Computed values

Calculations on CsKSnF4 (space group Pnma) with r²SCAN+rVV10 yield a mass per unit volume of 4.22 g/cm3, a formation energy ΔEcp relative to the most competing phases of 39 meV/atom and a cohesive energy of the solid of 4.03 eV atom⁻¹. Calculations on LiP5 (space group Cmc21) with r2SCAN yield a volume of 22 Å³ per atom. Experiment gives LiP5 (Pna21) a volume of 18.74 Å³/atom (diffraction). Calculations on AgBa4PPb (space group P4/mmm) with PBEsol yield a net magnetic moment μ of 0.0 μB per atom. Calculations on BiS2SbTe (space group Pnma) with r²SCAN+rVV10 yield a wavenumber of the lowest optical phonon at the Γ point of 14 cm⁻¹, a highest zone-centre phonon wavenumber with the longitudinal-optical (LO) correction of 318 cm⁻¹ and an average frequency of the IR-active modes of 45 cm⁻¹. Calculations on C2HoLiO6 (space group R-3) (element: Li) with PBEsol, harmonic yield a lowest non-acoustic phonon frequency at Γ using the PBEsol functional (negative values denote imaginary modes) of 75 cm⁻¹, a highest zone-centre vibrational frequency in PBEsol neglecting LO–TO splitting of 1432 cm⁻¹, a lowest cell-doubling zone-boundary phonon frequency from PBEsol (imaginary frequencies given as negative) of -5 cm⁻¹ and a highest phonon frequency calculated with PBEsol of 1551 cm⁻¹. Calculations on O6PoTe2 (space group P21/c) with r²SCAN+D4 yield a wavenumber of the lowest optical phonon at the Γ point of -96 cm⁻¹ and a highest zone-centre phonon wavenumber with the longitudinal-optical (LO) correction of 746 cm⁻¹. With r²SCAN+rVV10, we obtain for Ba2C6As (space group P-3m1) a hyperbolic bandwidth of 0.79 eV, a chroma in the L*a*b* color space of 16, a lightness in CIE L*a*b* colour space of 49, a redness (a*) of 14, a b* of -6 and a lowest plasma energy Ep over electric-field directions of 1.50 eV. Calculations on CS3Sc4 (space group Cmmm) with r2SCAN yield an E_form of -1.9 eV atom⁻¹. With r2SCAN, we obtain for zincblende magnesium monosulfide a highest Γ-point phonon frequency without LO–TO splitting of 336 cm⁻¹, a Raman shift of the strongest line from 120 to 400 cm⁻¹ of 336 cm⁻¹, a differential Raman cross-section per unit volume of the most intense peak between 120 and 400 cm⁻¹ of 21.0 10⁻⁹ per cm and steradian, a differential Raman cross-section per unit volume summed over all non-LO lines between 120 and 400 cm⁻¹ of 21.0 10⁻⁹ per cm and steradian and an area of the dominant Raman band in the 120–400 cm⁻¹ window normalised to the whole-spectrum area of 100 %. Measurements on MgS (Fm-3m) find a highest zone-centre phonon of 240 cm⁻¹ (infrared spectroscopy). Calculations on ScNi2Si2 (space group I4/mmm) with r2SCAN yield a Fermi velocity (RMS average) of 4.45 10⁵ m/s. With r²SCAN+rVV10, averaged at 300 K, we obtain for Hg3I2In2Se5 (space group P1) an average effective mass of holes of 0.95 m_e. With r2SCAN, we obtain for Ca3NNa (space group P3m1) an electrical resistivity at 300 K of 9 μΩ·cm.